Simulation summary

1. ordered In₀.₄Al₀.₆P (100) surface (Imm2), 6.0 Å film: HSE06@PBE ionization potential 5.9 eV
2. In₄Ga₂PAs₅ (Cm): GGA-PBEsol lattice constant a 18.29 Å, lattice constant b 4.177 Å, lattice constant c 8.335 Å, density 5.380 g/cm³, mean distance to the nearest neighbour 2.525 Å, β of the conventional cell 103.2 °
3. TiSi, (100) film, about 7 Å thick, with V for the outermost Ti: DFT-LDA density of states within about 0.2 eV of the Fermi level 0.921 states/eV per atom, largest spin moment on one atom 0.001 μB
4. NbWGe₂Si₂ (100) surface (C2/m), 16.3 Å film: r²SCAN surface energy 1.7 J/m2
5. hexagonal WC (P-6m2), Cl substituting for C, 1 in 18: GGA-PBEsol density of states within about 0.4 eV of the Fermi level 0.137 states/eV per atom
6. NaLi₆Sc (101̄0) surface (R3̄m), 5.8 Å film: RPBE (remark: doubtful: it includes the strain energy of another functional's geometry) surface energy 0.4 J/m2
7. B2 ScAl (Pm3̄m): GGA-PBE volume 19 Å³/atom
8. InGaN2 (Cm), (010) surface, 5.0 Å film: GGA-PBEsol electron affinity 4.7 eV
9. hexagonal Laves phase YOs₂ (101̄0) surface, 4.5 Å film: vdW-DF computed band gap 0.0 eV [lab value: bulk YOs2 (C14, P63/mmc): band gap 0 eV (a metal, no gap)]
10. NiPt₇ (Fmmm), close pair: r²SCAN (remark: doubtful) interaction energy of the pair (negative for attraction) -0.418 eV
11. HfNbSe₄ (P2/m), 2D sheet, 1 layer: PBE+D3(BJ) density of states within about 0.2 eV of the Fermi level 0.434 states/eV per atom
12. Lu₂VAsS₈ (I4̄m2): GGA-PBEsol volume 23 Å³/atom
13. ZrGeO₄ (010) surface (Cmmm), 10.1 Å film: GGA-PBE mean distance to the nearest neighbour 1.964 Å, distance between the film's outermost nuclei 9.264 Å, shortest distance between two atoms 1.871 Å
14. TaMo3Se8, sheet: r²SCAN work function 5.5 eV
15. stishovite (SiO₂), under -3.6% of biaxial strain in the (001) plane: GGA-PBE lattice constant a 4.081 Å, lattice constant c 2.750 Å [lab value: unstrained SiO2 (rutile type, P42/mnm): a = 4.18, c = 2.668 Å (single crystal, single-crystal XRD)]
16. BAl₅N₆ (R3), neutral V_B, 48-atom cell: r²SCAN net spin moment of the cell 3 μB, largest spin moment on one atom 0.453 μB
17. In₂CS (P3m1): DFT-LDA computed band gap 0.0 eV
18. hexagonal CdS, In_Cd, 1 in 18: r²SCAN substitution energy 1.0 eV
19. Ba5Si3 (P4/ncc): GGA-PBE density of states within about 0.4 eV of the Fermi level 0.645 states/eV per atom
20. ordered W₀.₂₅Mo₀.₇₅S₁.₂₅Se₀.₇₅ (Pm): rev-vdW-DF2 hole mass (harmonic mean over directions) 0.871 m_e
21. CrPt₃Se₈, 2D sheet: GGA-PBE (remark: not the ground state) work function 5.6 eV
22. PtPdNi₂Ge₄ (Pm): GGA-PBEsol computed band gap 0.0 eV
23. YScO₃ (P3m1): MACE-MPA-0 (machine-learned potential) volume 13 Å³/atom
24. Ge₂Sc₂SeTe₄ (Cm): PET-OMat-S (machine-learned potential) formation energy -0.7 eV/atom